PBE0-1/3 predicts that dilithium peroxide in No. 12 (uniaxially strained by -3.6% along [010], zero transverse strain) has a computed E_g^dir of 6.824 eV. As measured, unstrained LiO (P63/mmc) has an optical gap of 3.0 eV (powder, 295 K, UV/Vis diffuse reflectance). DFT (PBEsol) predicts that Cs₂RbAsF₆ in No. 225 (+1.6% [110] uniaxial strain) has an E(ε) − E(0) of 0.305 meV atom⁻¹ and a σ (uniaxial, tension positive) of 0.289 GPa. r2SCAN meta-GGA gives Mo₃Si₄ in No. 139 a mass per unit volume of 6.937 g/cc, a mean distance to the closest neighbouring atom of 2.576 Å, a lattice constant a of 3.184 Å, a unit-cell parameter c of 18.89 Å and an avg. 1NN shell distance (Mo site) of 2.776 Å. CAM-B3LYP predicts that NaLi₂Sb in No. 38 has a computed E_g^dir of 3.364 eV. HSE06 hybrid DFT predicts that ScCo₂ZnGe₂ in No. 164 has a DOS near E_F (about ±0.2 eV) of 0.387 states/eV per atom. PET-MAD-S 1.6+D3(BJ) (machine-learned potential) predicts that ordered Sc₀.₂₅In₀.₅Al₀.₂₅N in No. 160 ((0001) plane strained biaxially by +2%, remaining dimensions unchanged) has an E(ε) − E(0) of 14.37 meV atom⁻¹ and an average in-plane stress (tensile positive) of 9.951 GPa. r²SCAN+D4 predicts that ordered GaP₀.₂As₀.₄Sb₀.₄ in No. 160 has a cell volume per atom of 24.3 Å^3/atom. r²SCAN+D3(BJ) gives MgTl₂S₄ in No. 166 a ΔE_f of -0.69 eV/atom.